Computed values

Crystal, Symmetry, Case, Method, Remark, Result, experiment
ZrSiC2, R3m, -, GGA-PBEsol, without LO-TO splitting, top optical phonon 764 cm-1, -
MgHg2STe2, Imm2, uniaxial [100] strain of -1%, MACE-MPA-0 (machine-learned potential), -, lowest optical phonon at the zone centre (negative if imaginary) 16.77 cm⁻¹, -
Ga2Co6Mn3Si, P-3m1, -, MACE-MPA-0 (machine-learned potential), -, bulk modulus 181 GPa, -
SnGe2Te3, P4/mmm, at 4 GPa, r2SCAN meta-GGA, -, volume 26.7 Å³/atom, -
GaS, -, sheet, HSE03, -, calculated smallest direct gap 3.222 eV, -
SnPdCuAg, Pm, (100)-plane biaxial strain: +2.4%, r2SCAN meta-GGA, -, "density of states within about 0.2 eV of the Fermi level 0.347 states/eV per atom; energy relative to the unstrained cell 7.037 meV/atom; mean in-plane stress, positive in tension 2.809 GPa", -
SnZnNb6, Pm-3, -, revPBE, "doubtful: the k-mesh, or the interpolation on it, may be too coarse", density of states within about 0.2 eV of the Fermi level 1.534 states/eV per atom, -
Ag5Cl4Br, C2/m, -, GGA-PBEsol, -, energy of formation -0.41 eV/atom, -
BaV2O6, C222, -, PBE+U, -, volume 16.6 Å³/atom, -
CdRuP2, R3m, -, r2SCAN meta-GGA, -, lattice constant a 3.826 Å; lattice constant c 19.65 Å; density 5.508 g/cm³; mean distance to the nearest neighbour 2.309 Å, -
NbTaC2, P4/mmm, uniaxial [110] strain of +1.5%, r2SCAN meta-GGA, -, mean transverse strain -0.299 %, -
Al2GaN3, P3m1, -, GGA-PBE, -, mean electron mass 0.24 m_e, -
Co5CuO6, P3m1, at 8 GPa, MACE-MPA-0 (machine-learned potential), -, volume 11.6 Å³/atom, -
CaCl2 (calcium chloride), -, "sheet, biaxial in-plane strain ε = +1.2%", HSE06 hybrid DFT, -, ionization energy 9.08 eV, -
CaBaF2Cl2, R-3m, at 1 GPa, PET-OMAD-S (machine-learned potential), -, volume 22.5 Å³/atom, -
CuCo, P3m1, -, MACE-MPA-0 (machine-learned potential), -, volume 11.4 Å³/atom, -
SnO, Fm-3m, -, rev-vdW-DF2, -, volume 16.5 Å³/atom, "SnO (P4/nmm): volume = 18.13 Å³/atom (296 K, diffraction)"
CrWP2I2, P-6m2, using the WMoP2I2 cell parameters, GGA-PBE, doubtful, density of states within about 0.2 eV of the Fermi level 0.687 states/eV per atom, -
Zr3PbO4F6, Fm-3m, -, vdW-DF-cx, -, calculated smallest direct gap 3.433 eV, -
NbHf2TiO8, Cmm2, shear strain of +3% between the [001] and [100] directions, DFT-LDA, doubtful, density of states within about 0.4 eV of the Fermi level 0.352 states/eV per atom; spin polarisation near the Fermi level 35.36 %, -
Zn2SnGeO6, R3, at 12 GPa, PET-MAD-S 1.6 (machine-learned potential), -, volume 10.0 Å³/atom, -
In3Cu3Ag4, Amm2, at 20 GPa, GGA-PBEsol, -, volume 14.6 Å³/atom, -
Sn3CuAu2, P-3m1, uniaxial [0001] strain of +0.75%, GGA-PBEsol, -, lattice constant a 4.258 Å; lattice constant c 16.16 Å; density 10.65 g/cm³; mean distance to the nearest neighbour 2.711 Å; shortest distance from Au to its first shell of neighbours 2.609 Å; longest distance from Au to its first shell of neighbours 2.849 Å, -
SrTi2B2O7, R32, on the lattice of SrAl2B2O7, r2SCAN meta-GGA, -, net moment 0.17 μB/atom, -